First-principles data

crystal, space group, system, experimental value, theory, remark, result
MoAlB MAB phase, Cmcm, "(001) surface, 7.7 Å film", -, WC, -, WF 4.2 eV
Cs2Rb2IrCuC4, "P3m1, No. 156", -, -, MACE-MPA-0 (machine-learned potential), -, atomic volume 27 A^3/atom
ZnCdSe2, "R3m, No. 160", "V_{Cd}^0, supercell of 28 atoms", "undoped ZnCdSe2 (alloy, F-43m): band gap = 2.1 eV (experimental value quoted from Adachi's 2009 compilation)", vdW-DF-C09, "doubtful: the moment doesn't fit the electron count, so bands are partly filled on this k-mesh", theoretical maximum bandgap in the neighbourhood of the Fermi energy 0.947 eV; theoretical HOMO-LUMO energy gap ΔEHL 0.000 eV
AuCuAl4, "Cmme, No. 67", "Cd_{Al} (next to 11 Al and 4 Cu), dopant: Cd, 12.5%", -, PBE, -, electronic density of states near the Fermi level (within about 0.4 eV) 0.391 states/eV per atom
BeZn2S2Se, "P3m1, No. 156", -, -, HSE06@PBE, -, theoretical minimum vertical band gap 3.158 eV
Cd2SbPS6, -, "Sb_{Cd}^0 in a sheet, supercell of 30 atoms", -, r2SCAN+D3(BJ), -, theoretical maximum bandgap in the neighbourhood of the Fermi energy 1.138 eV; theoretical HOMO-LUMO energy gap ΔEHL 0.000 eV
BaAg2S2(10-11) surface, "P-3m1, No. 164", 13.5 Å slab, -, HSE06@PBE, -, theoretical bandgap 1.9 eV
NbIrSi, Pnma, "(001) surface, 10.9 Å film", -, r2SCAN, -, average nearest-neighbor distance 2.478 Å; height difference between the highest and lowest nuclei in the film 9.424 Å; shortest interatomic distance 2.358 Å
HfSn3S8, "Cm, No. 8", "V_{S}^0 (site 1 of 8), supercell of 24 atoms", -, r2SCAN+D3(BJ), doubtful, total spin moment ms of the cell 0.172 μ_B; maximum local spin moment 0.024 μ_B
SnGeTe4, -, sheet, -, LDA, -, WF 5.3 eV
HfTaNbC3, "Imm2, No. 44", "Hf_{Ta}^0, 30 atoms per supercell, pure elements as reference", -, SevenNet-0 (machine-learned potential), -, ΔEf -0.7 eV
AlCu, "P-6m2, No. 187", "Co_{Cu}, substituted fraction x = 1/18", -, r2SCAN, -, "length of lattice vector a 2.753 Å; lattice constant c 4.007 Å; doped-site bond distance d_avg, averaged over the 12 nearest neighbours 2.635 Å; per-atom volume change ΔV/V0 -0.779 %"
Sb6SSe4Te4, "Cm, No. 8", "2D form, number of layers: 1", -, rVV10, -, cleaving energy 0.4 J/m^2
PbCdSnTe2Se, Cm, -, -, PBE, doubtful: it includes the strain energy of another functional's geometry, enthalpy of mixing ΔH_mix from the Cm end members PbCdSnTe3 and PbCdSnSe3 13.86 meV per atom
Pt3Se2Te4(010) surface, "Cm, No. 8", 4.0 Å slab, -, PBE, -, electron affinity 4.3 eV
InGa2As3(010) surface, "Imm2, No. 44", 18.3 Å slab, -, MS2, doubtful: it includes the strain energy of another functional's geometry, surface energy γ 0.7 J/m^2
FeSi-type RuSi, -, "Si_{Ru}^0, supercell of 32 atoms", -, r2SCAN, -, maximum local spin moment 0.001 μ_B
GaAlNAs, "P3m1, No. 156", -, -, BLYP, -, electronic density of states near the Fermi level (within about 0.4 eV) 0.081 states/eV per atom
InLiO(110) surface, "P4/mmm, No. 123", 4.1 Å slab, -, LDA, -, electronic density of states near the Fermi level (within about 0.2 eV) 0.190 states/eV per atom
WMoSe4, "P-6m2, No. 187", "N_{Se} (next to 3 W), substituted fraction x = 1/16", -, HSE06, "doubtful: the step to a band edge, which was taken from another method's bands, may not hold here", theoretical HOMO-LUMO energy gap ΔEHL 0.000 eV
Fe3Ni4(001) surface, "C2/m, No. 12", 5.8 Å slab, -, PBE, -, surface energy γ 2.1 J/m^2
Sr2HfRuO6, "I4/m, No. 87", "N_{O} (6-fold site), dopant: N, 16.7%", -, PBEsol, -, electronic density of states near the Fermi level (within about 0.4 eV) 0.397 states/eV per atom; spin polarisation in the vicinity of the Fermi level 7.25 %; total spin moment ms of the cell 1.768 μ_B; maximum local spin moment 0.995 μ_B
MnZnPd2, "Pmmm, No. 47", -, -, PBE, -, atomic volume 15 A^3/atom
TiMo2TaS8, "Pmm2, No. 25", "Cl_{S} (next to 1 Mo and 2 Ti), substituted fraction x = 1/32", -, GFN1-xTB (tight binding), -, electronic density of states near the Fermi level (within about 0.4 eV) 0.697 states/eV per atom
zinc blende SnC(110) surface, -, H-terminated 5.3 Å slab, -, PET-MAD-S 1.6 (machine-learned potential), -, surface energy referenced to the bulk and molecular H2 -0.091 J/m^2
orthorhombic PtGe(100) surface, -, 11.7 Å slab, -, PBE, -, electronic density of states near the Fermi level (within about 0.2 eV) 0.340 states/eV per atom
CdTiO3, "R3c, No. 161", -, CdTiO3 (phase not stated): formation enthalpy = -2.5535 eV/atom (298 K), PBEsol, -, formation energy from the elements -2.3 eV/atom
MgScB4, Pmmm, "neutral Mg vacancy, 24-atom cell, from the pure elements", -, PBEsol, -, ΔEf 3.0 eV
PdS2, -, "V_{S}^0 in a sheet, S-rich limit, 24-atom supercell", -, r2SCAN, -, ΔEf 2.2 eV
TiGeSi, C2/c, "(001) surface, 10.7 Å film", -, SevenNet-0 (machine-learned potential), -, surface energy γ 1.1 J/m^2
4H-SnS2, P63mc, "sheet, 2 layers", SnS2 (P-3m1): electron affinity = 4.2 eV, r2SCAN+D3(BJ), -, electron affinity 5.3 eV
Zn2HgSeTe2, "P3m1, No. 156", "Mn_{Zn} (next to 3 Se and 1 Te), substituted fraction x = 1/8", -, PBEsol, doubtful, total spin moment ms of the cell 4.97 μ_B; maximum local spin moment 4.227 μ_B